First-principles data

Within DFT-r2SCAN, VK2RbO4 (Cc) is found to have a volume of 18.5 A^3/atom.
Within DFT-r2SCAN, Li3TiCl6 (P2/m) is found to have a volume of 20.2 A^3/atom.
Within DFT-r2SCAN, Be6Li (P-6m2) is found to have a volume of 8.8 A^3/atom.
Within DFT-r2SCAN, BeF2 (beryllium fluoride) (I-4m2) is found to have a volume of 18.4 A^3/atom. Measurements on BeF2 (P6222) find a volume of 12.43 Å³/atom (diffraction).
PrNaCs2I6 (Fm-3m) was studied in r²SCAN+rVV10, where its volume equals 46.7 A^3/atom.
Within DFT-PBE, KOsF6 (potassium hexafluoroosmate(V)) (R-3) is found to have a volume of 16.8 A^3/atom. Experiment gives it a volume of 15.14 Å³/atom (diffraction).
Within r²SCAN+D4, SbHCl2 (Pnma) is found to have a volume of 24.9 A^3/atom.
KBiS2 (R-3m) was studied in DFT-PBE, where its volume equals 27.9 A^3/atom. In the lab, KBiS2 (R-3m) shows a volume of 27.18 Å³/atom (293 K, diffraction).
FeMoO4 (Cmcm) was studied in r²SCAN+U, where its volume equals 13.7 A^3/atom.
Within DFT-r2SCAN, NaHgTlBi (Pmmm) is found to have a volume of 27.4 A^3/atom.
GaInCdTe4 (I-4) was studied in r²SCAN+rVV10, where its volume equals 33.3 A^3/atom.
Within DFT-r2SCAN, LuAsO4 (I41/amd) is found to have a volume of 12.7 A^3/atom. Experiment gives it a volume of 12.53 Å³/atom (diffraction).
Within DFT-r2SCAN, La2CeO5 (Pnma) is found to have a volume of 14.5 A^3/atom.
Within r²SCAN0, LaNaFr2Cl6 (P-3m1) is found to have a volume of 34.9 A^3/atom.
Within DFT-HSE06, AgY3SiS7 (P6_3) is found to have a volume of 20.5 A^3/atom.
Li3MgTaO5 (P-1) was studied in DFT-PBE, where its volume equals 9.7 A^3/atom.
Within DFT-PBE, Ru3Ta7Y2B8 (Pmmm) is found to have a volume of 12.8 A^3/atom.
KTe3 (Cmcm) was studied in rev-vdW-DF2, where its volume equals 36.6 A^3/atom.
Within DFT-r2SCAN, Ni2MnScSb2 (I-42d) is found to have a volume of 18.1 A^3/atom.
Y7Te8I5 (Imm2) was studied in r²SCAN+rVV10, where its volume equals 43.0 A^3/atom.
TlAlSiTe4 (P2) was studied in HSEsol, where its volume equals 33.7 A^3/atom.
Within DFT-r2SCAN, CoZrGe (P4/nmm) (spin-paired calculation) is found to have a volume of 15.6 A^3/atom.
LaMn2Ni4 (P63/mmc) was studied in DFT-r2SCAN, where its volume equals 14.8 A^3/atom.
Within DFT-r2SCAN, LaInO3 (lanthanum indate) (R3c) is found to have a volume of 14.3 A^3/atom. In experiments on LaInO3 (Pnma), the volume is 13.97 Å³/atom (295 K, diffraction).